At the r2SCAN+rVV10 level, CuF (space group F-43m) shows a calculated electronic band gap of 0.00 eV.
According to BEEF-vdW, antifluorite Rb2S (space group Fm-3m) has a formation energy per atom of -1.07 eV/atom. When it is measured, the formation enthalpy is -361 kJ/mol (298 K).
At the MS2 level, K2Ca(CO3)2 (space group R-3m) shows a formation energy per atom of -2.05 eV/atom.
At the CAM-B3LYP level, zinc-blende GaAs (space group F-43m) (structure relaxed at the r²SCAN level) shows a calculated electronic band gap of 3.49 eV. As measured, it has a band gap of 1.43 eV (sphalerite, at Γ).
At the r2SCAN level, A15 Mo3Ga (space group Pm-3n) shows a unit-cell parameter a of 4.941 Å. Experiment gives it a = 4.943 Å (β-W type).
At the OFR2 level, zinc-blende GaSb (space group F-43m) shows a calculated electronic band gap of 0.32 eV. In the lab, GaSb (F-43m) shows a band gap of 0.81 eV (zinc blende, 0 K, temperature-dependent photoluminescence).
At the rev-vdW-DF2 level, Lu2O3 (space group Ia-3) shows an effective isotropic shear modulus μ of 70.5 GPa, a Young's modulus of a randomly oriented polycrystal of 185 GPa, an isotropic Poisson's ratio of 0.310, a C11 of 241 GPa, a C12 of 122 GPa and a C13 of 122 GPa. In experiments on it, the shear modulus is 69.31 GPa (Mn2O3 type, polycrystal, 293 K, 96% dense, resonance), the Young's modulus is 200 GPa (ceramic) and the Poisson's ratio is 0.287 (Mn2O3 type, polycrystal, 293 K, 96% dense, resonance).
At the MACE-MPA-0 (a learned potential that was trained on PBE), at its own relaxed structure and not DFT's level, phase II CsNO3 shows an average volume per atom of 19.4 Å³ per atom. Measurements on CsNO3 (P31) find a volume of 18.00 Å³/atom (diffraction).
According to RPBE, K3YF6 (space group P2_1/c) (remark: without LO-TO splitting) has a highest Γ-point phonon frequency of 425 cm-1.
According to HSEsol, Ti4Ni2O (space group Fd-3m) has an average volume per atom of 12.4 Å³ per atom. Experiment gives Ti4Ni2O (Fd-3m) a volume of 12.98 Å³/atom (diffraction).
According to MACE-MPA-0 (a learned potential that was trained on PBE), at its own relaxed structure and not DFT's, sigma-Ta2Al has a formation energy per atom of -0.25 eV/atom. As measured, it has a formation enthalpy of -0.118 eV/atom (298 K, Knudsen effusion mass spectrometry).
At the AM05 level, cubic RbBH4 (space group F-43m) shows an effective isotropic shear modulus μ of 7.05 GPa, a Young's modulus of a randomly oriented polycrystal of 17.4 GPa, an isotropic Poisson's ratio of 0.238, a C11 of 24.9 GPa, a C12 of 4.2 GPa and a C13 of 4.2 GPa.